Computed values

Al2BiLaO6 in I-42m, (001) in-plane biaxial strain of +3.6% by MACE-MPA-0 (machine-learned potential) -> V/N 11.7 Å³/atom
GeNi2Ru in Fm-3m by DFT-PBE -> V/N 12.5 Å³/atom
AgW3 in P2/m by DFT-PBE -> V/N 16.4 Å³/atom
BInP2 in R3m, (10-10) in-plane biaxial strain of +1.5% by PET-OMat-S (machine-learned potential) -> V/N 18.6 Å³/atom
O6PbSnTi2 in P4/mmm by DFT-PBE -> V/N 12.4 Å³/atom
potassium cobalt fluoride (KCoF3) in P4/mmm, uniaxially strained by +0.8% along [110] by DFT-PBEsol -> V/N 13.0 Å³/atom [measured: unstrained KCoF3 (Pm-3m): volume 13.49 Å³/atom (diffraction)]
MgSe3Zn2 in Imm2, uniaxially strained by +1.5% along [001] by RPBE -> V/N 25.7 Å³/atom
ordered Mg0.5Zn0.5O in P3m1, (0001) in-plane biaxial strain of -3% by SevenNet-l3i5 (machine-learned potential) -> V/N 11.9 Å³/atom
MoSe8TaTi2 in Pmm2, (010) in-plane biaxial strain of -2.4% by DFT (LDA) -> V/N 19.6 Å³/atom
rock-salt SnS in Fm-3m by DFT (LDA) -> V/N 23.0 Å³/atom [measured: volume 24.39 Å³/atom (diffraction)]
B2CoFe in P21/m, (001) in-plane biaxial strain of -1.6% by DFT-PBE -> V/N 7.7 Å³/atom
Pb3Se2Sn2Te3 in I4mm, at a pressure of 2 GPa by PET-OMat-S (machine-learned potential) -> V/N 31.0 Å³/atom
ordered SrZr0.5Ti0.5O3 in I4/m by DFT-PBEsol -> V/N 12.7 Å³/atom
GeSb2Se2Te2 in R3m by rVV10 -> V/N 30.0 Å³/atom
Ni3Ag3Sn2 in Pmm2 by optB88-vdW -> V/N 16.3 Å³/atom
AuF6GaRb2 in Fm-3m by DFT-PBEsol -> V/N 16.6 Å³/atom